Calculations on In5GaP6 [Cm, monoclinic] with DFT-LDA (remark: doubtful: the result may owe much to the strain of another method's geometry) yield a calculated widest gap near the Fermi level of 0.550 eV.
With OFR2, we obtain for As substituting for O (3-fold site) in YSeO3F [P21/m] (8.33% As) a calculated widest gap near the Fermi level of 1.849 eV and a calculated gap between filled and empty levels of 0.809 eV.
When undoped HfO2 (monoclinic, P21/c) is measured, the band gap is 5.7 eV. With HSE06 hybrid DFT, we obtain for a Cr_{Hf} center in hafnium oxide (HfO2) [P42/nmc, tetragonal] (on 1 of 8 sublattice sites) a calculated widest gap near the Fermi level of 4.270 eV, a calculated gap between filled and empty levels of 4.270 eV, a net spin moment of the cell of 2 μB and a largest spin moment on one atom of 1.767 μB.
With BEEF-vdW, we obtain for a neutral S vacancy (site 2 of 2) in ZnGa2S2Te2 [P1] (35-atom cell) a calculated widest gap near the Fermi level of 1.334 eV and a calculated gap between filled and empty levels of 1.334 eV.
Calculations on a Mn_{i}[0] center in InMnVF6 [P312, trigonal] (27-atom host supercell) with r²SCAN+rVV10 yield a calculated widest gap near the Fermi level of 1.298 eV and a calculated gap between filled and empty levels of 0.000 eV.
Calculations on a Ca_{Na} center in Na2LiRhH6 [P-3m1, trigonal] (on 1 of 6 sublattice sites) with AM05 yield a calculated widest gap near the Fermi level of 2.760 eV and a calculated gap between filled and empty levels of 0.000 eV.
Calculations on a sheet of TaWReS6 with HSE06 hybrid DFT yield a calculated widest gap near the Fermi level of 1.929 eV and a calculated gap between filled and empty levels of 1.929 eV.
Calculations on a Vac_{O}[0] center (site 6 of 8) in Mg3Al2GeO8 [Cm, monoclinic] (28-atom host supercell) with DFT-LDA yield a calculated widest gap near the Fermi level of 1.714 eV and a calculated gap between filled and empty levels of 0.673 eV.
Calculations on a Vac_{N}[0] center in YInAl2N4 [I-4, tetragonal] (40-atom host supercell) with r2SCAN meta-GGA yield a calculated widest gap near the Fermi level of 1.165 eV and a calculated gap between filled and empty levels of 0.477 eV.
Calculations on an I_{Cl} center in LuWO4Cl [P-1, triclinic] (on 1 of 4 sublattice sites) with DFT-LDA yield a calculated widest gap near the Fermi level of 2.385 eV and a calculated gap between filled and empty levels of 2.385 eV.
With HSE06 hybrid DFT, we obtain for a Pb_{Se} center (site 2 of 2) in selenium dioxide (SeO2) [Pmc21, orthorhombic] (x_Pb = 25%) a calculated widest gap near the Fermi level of 1.869 eV and a calculated gap between filled and empty levels of 1.869 eV.
When Ba2In2O5 (Ima2) is measured, the optical gap is 2.94 eV (at an unstated temperature, by diffuse reflectance spectroscopy, on a polycrystal). Calculations on Ba2In2O5 [Ima2] with DD-RSH-CAM yield a calculated widest gap near the Fermi level of 3.393 eV and a calculated gap between filled and empty levels of 3.393 eV.
Measurements on undoped ZrS3 (P21/m) find a band gap of 1.91 eV. With r²SCAN0, we obtain for Sn substituting for Zr in ZrS3 [P21/m] (1 in 8) a calculated widest gap near the Fermi level of 2.462 eV and a calculated gap between filled and empty levels of 2.462 eV.
As measured, undoped Sb2Se3 (orthorhombic, Pnma) has a band gap of 1.2 eV (0 K, approximate). With HSE06 hybrid DFT, we obtain for a Ti_{Sb} center (3-fold site) in antimonselite (antimony selenide) (on 1 of 16 sublattice sites) a calculated widest gap near the Fermi level of 1.272 eV, a calculated gap between filled and empty levels of 1.272 eV, a net spin moment of the cell of 1 μB and a largest spin moment on one atom of 0.892 μB.
With HSE06 hybrid DFT, we obtain for monoclinic BaCO3 [P21/m] a calculated widest gap near the Fermi level of 6.259 eV and a calculated gap between filled and empty levels of 6.259 eV.
With SCAN, we obtain for ordered Rb0.5K0.5LiSe [P4mm, tetragonal] a calculated widest gap near the Fermi level of 2.995 eV and a calculated gap between filled and empty levels of 2.995 eV.